Within HSE06, orthorhombic lanthanum tantalate (uniaxially strained by -3% along [100]) is found to have a calculated electronic band gap of 5.2 eV.
SrRu₂Ga₂ [I4/mmm, no. 139] was studied in MS2, where its average volume per atom equals 19 Å³ per atom.
AgCuS (silver copper sulfide) [Cmcm, no. 63] (ε_biax = -3% in the (001) plane) was studied in PBEsol+D3 (remark: doubtful: it relaxed to a cell whose proportions differ from the given one's by over 8%), where its average volume per atom equals 16 Å³ per atom. Experiment gives unstrained AgCuS (Cmcm) a volume of 18.00 Å³/atom (diffraction).
Within PBEsol, TaAlW2Mo2 [I4/mmm] is found to have an average volume per atom of 16 Å³ per atom.
Within PBEsol, HfZrAg [I4mm, no. 107] is found to have a N(E) within ~0.2 eV of E_F of 0.516 states/eV per atom, a mean Fermi velocity ⟨v_F⟩ of 4.414 10⁵ m/s, a VRH shear modulus G of 49.58 GPa, an E_VRH of 130.6 GPa, a c11 of 184.8 GPa and a c12 of 65.43 GPa.
Within TASK, AlBN₂ [R3m, no. 160] (same cell size and shape as GaBN₂) is found to have a CBM effective mass of 0.41 m0.
Within WC, ScAgGe2 [P4/nmm] is found to have a calculated electronic band gap of 0.0 eV.
MnPt5Co6 [Cmmm] was studied in PBEsol+DMFT, where its maximum dynamically screened moment of a d shell in the paramagnetic state equals 3.384 Bohr magnetons and its highest instantaneous on-site magnetic moment of the d electrons equals 3.599 Bohr magnetons.
Cs₂HgSe₂ [C2/m, no. 12] was studied in r2SCAN0, where its calculated minimum direct band gap equals 3.456 eV. Experiment gives Cs2HgSe2 (Pbam) an optical gap of 3.0 eV (at an unstated temperature, by diffuse reflectance, on a powder).
Within r2SCAN, RhInCu₂ [Pmm2, no. 25] is found to have a N(E) within ~0.2 eV of E_F of 0.421 states/eV per atom, a VRH shear modulus G of 51.84 GPa, an E_VRH of 138.9 GPa, a Poisson's ratio (Hill) of 0.340, a longitudinal acoustic velocity (polycrystalline average) of 4.644 km/s and a polycrystalline shear wave velocity of 2.288 km/s.
Within r2SCAN, BaAg2Si [P63/mmc] is found to have an average volume per atom of 25 Å³ per atom.
Fe₄Ga [I4/m, no. 87] was studied in optB88-vdW (remark: doubtful: it includes the strain energy of another functional's geometry), where its formation enthalpy equals 0.0 eV/atom.
VReSe₃Te [Pm, no. 6] (-3% (001) biaxial strain, out-of-plane dimension fixed) was studied in r2SCAN+D3(BJ), where its calculated electronic band gap equals 0.0 eV.
Within AM05, Sc₂O₃ (scandium oxide) [R-3c, no. 167] is found to have a calculated electronic band gap of 4.2 eV. When Sc2O3 (Ia-3) is measured, the band gap is 6.0 eV (approximate).
Within PBEsol, Sn₃Pb₃C₄Ge₂ [Pmm2, no. 25] is found to have an average volume per atom of 21 Å³ per atom.
IrTe₆Br₃ [R-3c, no. 167] (uniaxially strained by +1.5% along [0001]) was studied in r2SCAN+rVV10, where its average volume per atom equals 31 Å³ per atom.
Within PBEsol, BeZnTe₂ [Pna2₁, no. 33] is found to have a directional harmonic mean hole mass ⟨1/m_h*⟩⁻¹ of 0.317 m0.
SrGa₄Ge₃ [P4/mmm, no. 123] was studied in r2SCAN, where its formation enthalpy equals -0.1 eV/atom.
MgZrCo₂ [Fm-3m, no. 225] (ε_biax = +4.5% in the (110) plane) was studied in optB88-vdW, where its N(E) within ~0.2 eV of E_F equals 0.479 states/eV per atom and its mean Fermi velocity ⟨v_F⟩ equals 3.222 10⁵ m/s.
Within PBEsol, Al₂Ga₂Sb₃As [P3m1, no. 156] is found to have a formation enthalpy of -0.2 eV/atom.
Ta₂Co₂Al [P4/mbm, no. 127] (ε_biax = +1.5% in the (001) plane) was studied in PET-OMat-S (machine-learned potential), where its average volume per atom equals 15 Å³ per atom.
Within rev-vdW-DF2, SiBr3 [R-3] is found to have a calculated minimum direct band gap of 3.929 eV.
AgYF₄ [P4/mmm, no. 123] was studied in HSE06, where its calculated electronic band gap equals 4.8 eV.
Y6CSb2S3 [C2/m] was studied in SG4, where its N(E) within ~0.4 eV of E_F equals 0.307 states/eV per atom.